Calculated properties

Q: What does PET-MAD-S 1.6 (machine-learned potential) give for tetragonal AuBiIn₂Se₂ (space group I-4m2)?
A: The average volume per atom is 30.8 Å³ per atom.

As measured, Al2C6Cl10N2S4 (P-1) at ambient pressure has a volume of 22.63 Å³/atom (293 K, diffraction).
Task: estimate the HSE06+D3 result for triclinic Al₂C₆Cl₁₀N₂S₄ (space group P-1) (P = 1.5 GPa).
Answer: average volume per atom 20.5 Å³ per atom

Task: estimate the DFT-PBEsol result for orthorhombic ordered Sn₀.₂₅Ge₀.₁₂₅Si₀.₆₂₅ (space group Ima2).
Answer: average volume per atom 23.7 Å³ per atom

In the lab, LiO (P63/mmc) shows a volume of 8.47 Å³/atom (diffraction).
Q: What does DFT-r2SCAN give for cubic LiO (space group F-43m)?
A: The average volume per atom is 10.4 Å³ per atom.

Q: What does SevenNet-0 (machine-learned potential) give for orthorhombic ordered In₀.₅Ga₀.₅As₀.₇₅Sb₀.₂₅ (space group Fmm2)?
A: The average volume per atom is 28.2 Å³ per atom.

Q: What does DFT-PBEsol give for tetragonal Ag₂F₈Mg (space group I422)?
A: The average volume per atom is 12.9 Å³ per atom.

Q: What does DFT-r2SCAN give for rhombohedral CuF₆Gd (space group R-3m)?
A: The average volume per atom is 11.2 Å³ per atom.

Q: What does WC give for orthorhombic ordered Zr₀.₇₅Ti₀.₂₅S₂ (space group Cmmm)?
A: The average volume per atom is 21.9 Å³ per atom.

Q: What does DFT-PBEsol give for monoclinic LiO₆OsSc₂ (space group P2₁/c) (+1.5% equibiaxial strain in (001))?
A: The average volume per atom is 10.5 Å³ per atom.

Task: estimate the PET-OMat-S (machine-learned potential) result for monoclinic BeSe₂Zn (space group Cm) (uniaxial strain ∥ [010]: +0.8%).
Answer: average volume per atom 20.4 Å³ per atom

Q: What does vdW-DF2 give for KAgCrO4 (space group I-4)?
A: The average volume per atom is 21.4 Å³ per atom.

Task: estimate the SevenNet-l3i5 (machine-learned potential) result for trigonal LaO₆PtSb (space group P312) (-0.8% equibiaxial strain in (10-10)).
Answer: average volume per atom 14.2 Å³ per atom